Ga$_{5}$In$_{3}$N$_{8}$ (Pm, No. 6) was studied in HSE06, where its calculated widest band gap in the vicinity of the Fermi level equals 1.845 eV and its calculated occupied-unoccupied gap equals 1.845 eV.

Within HSE06, iridium(III) sulfide (Pbcn, No. 60) is found to have a calculated widest band gap in the vicinity of the Fermi level of 1.838 eV and a calculated occupied-unoccupied gap of 1.838 eV.

Within HSE06, KRbI$_{2}$O$_{6}$ (Pm, No. 6) is found to have a calculated widest band gap in the vicinity of the Fermi level of 3.964 eV and a calculated occupied-unoccupied gap of 3.964 eV.

Zn$_{18}$Mg$_{3}$S$_{9}$P$_{2}$Te$_{10}$ (P1, No. 1) (middle pair) was studied in optPBE-vdW, where its calculated widest band gap in the vicinity of the Fermi level equals 1.016 eV and its calculated occupied-unoccupied gap equals 0.000 eV.

Neutral interstitial O in Ba$_{3}$OS$_{2}$ (P-3m1, No. 164) (24-atom cell) was studied in DD-r²SCANH, where its calculated widest band gap in the vicinity of the Fermi level equals 3.594 eV and its calculated occupied-unoccupied gap equals 3.594 eV.

Within PBE0, a C substitutional on Ga in hexagonal GaYO$_{3}$ (P6$_{3}$cm, No. 185) (1 in 6) is found to have a calculated widest band gap in the vicinity of the Fermi level of 3.578 eV and a calculated occupied-unoccupied gap of 0.000 eV.

A neutral Ar interstitial in InAlSe2 (Cc) (32-atom cell) was studied in B1WC, where its calculated widest band gap in the vicinity of the Fermi level equals 1.027 eV and its calculated occupied-unoccupied gap equals 1.027 eV.

Within BLYP, orthorhombic zinc germanium nitride (Pna2$_{1}$, No. 33) is found to have a calculated widest band gap in the vicinity of the Fermi level of 2.172 eV and a calculated occupied-unoccupied gap of 2.172 eV. In the lab, it shows a band gap of 3.2 eV (powder, diffuse reflectance at room temperature).

Lu substituting for Ca (site 2 of 3) in Ca3Gd4O9 (R3) (1 in 6) was studied in DSH, where its calculated widest band gap in the vicinity of the Fermi level equals 5.207 eV, its calculated occupied-unoccupied gap equals 0.211 eV, its net spin magnetisation per cell equals 57 Bohr magnetons and its maximum spin magnetic moment on a single atom equals 7.078 Bohr magnetons.

Within PBEsol, a K substitutional on Cs in Cu$_{2}$Rb$_{3}$CsP$_{2}$ (Pm, No. 6) (1 in 4) is found to have a calculated widest band gap in the vicinity of the Fermi level of 0.982 eV and a calculated occupied-unoccupied gap of 0.982 eV.

Within HSE06, Sn$_{2}$Cu$_{2}$Y$_{6}$SeS$_{13}$ (P3, No. 143) is found to have a calculated widest band gap in the vicinity of the Fermi level of 2.601 eV and a calculated occupied-unoccupied gap of 2.601 eV.

Within r2SCAN, RbGeF$_{2}$Cl (P2$_{1}$/m, No. 11) is found to have a calculated widest band gap in the vicinity of the Fermi level of 4.101 eV and a calculated occupied-unoccupied gap of 4.101 eV.

Within HSE06, a Fe substitutional on Se (site 1 of 2) in beta-selenium dioxide (Pmc2$_{1}$, No. 26) (12.5% Fe) (remark: doubtful) is found to have a calculated widest band gap in the vicinity of the Fermi level of 1.538 eV.

A neutral O interstitial in Cd$_{6}$SeTe$_{5}$ (P1, No. 1) (24-atom cell) was studied in rev-vdW-DF2, where its calculated widest band gap in the vicinity of the Fermi level equals 0.523 eV and its calculated occupied-unoccupied gap equals 0.523 eV.

A B substitutional on C (site 1 of 2) in La$_{2}$NaC$_{3}$O$_{9}$F (P-6m2, No. 187) (1 in 9) was studied in HSE06, where its calculated widest band gap in the vicinity of the Fermi level equals 4.864 eV, its calculated occupied-unoccupied gap equals 1.352 eV, its net spin magnetisation per cell equals 1 Bohr magnetons and its maximum spin magnetic moment on a single atom equals 0.246 Bohr magnetons.

A neutral O vacancy in NiNaO$_{6}$I (P312, No. 149) (27-atom cell) was studied in DD-RSH-CAM, where its calculated widest band gap in the vicinity of the Fermi level equals 1.854 eV and its calculated occupied-unoccupied gap equals 1.854 eV.

A neutral S-on-Se antisite (site 2 of 2) in In3Se2S (C2/m) (36-atom cell) was studied in r²SCAN+D3(BJ), where its calculated widest band gap in the vicinity of the Fermi level equals 1.498 eV and its calculated occupied-unoccupied gap equals 1.498 eV.

Within DSH, a neutral Bi vacancy in tristrontium dibismuthide (R-3c, No. 167) (30-atom cell) is found to have a calculated widest band gap in the vicinity of the Fermi level of 0.570 eV, a calculated occupied-unoccupied gap of 0.000 eV, a net spin magnetisation per cell of 1 Bohr magnetons and a maximum spin magnetic moment on a single atom of 0.031 Bohr magnetons.

Within M08-HX, Pb4SSeTe2 (P2/m) is found to have a calculated widest band gap in the vicinity of the Fermi level of 3.286 eV and a calculated occupied-unoccupied gap of 3.286 eV.

Within HSE06, SnGeO$_{4}$ (Cmmm, No. 65) is found to have a calculated widest band gap in the vicinity of the Fermi level of 2.974 eV and a calculated occupied-unoccupied gap of 2.974 eV.

Within PBEsol, a Sb substitutional on Zn in ZnBa$_{2}$O$_{3}$ (C2/c, No. 15) (1 in 4) is found to have a calculated widest band gap in the vicinity of the Fermi level of 1.723 eV and a calculated occupied-unoccupied gap of 0.000 eV.

A 2D sheet of Sn$_{3}$S$_{4}$Se$_{2}$ was studied in HSE06, where its calculated widest band gap in the vicinity of the Fermi level equals 1.784 eV and its calculated occupied-unoccupied gap equals 1.784 eV.

A neutral Se vacancy (site 3 of 3) in Zn7SSe6 (Imm2) (28-atom cell) was studied in HSE06, where its calculated widest band gap in the vicinity of the Fermi level equals 2.114 eV and its calculated occupied-unoccupied gap equals 2.114 eV.

Ti3VO8 (P2/m) was studied in M06-SX, where its calculated widest band gap in the vicinity of the Fermi level equals 3.051 eV, its calculated occupied-unoccupied gap equals 3.051 eV and its maximum spin magnetic moment on a single atom equals 1.042 Bohr magnetons.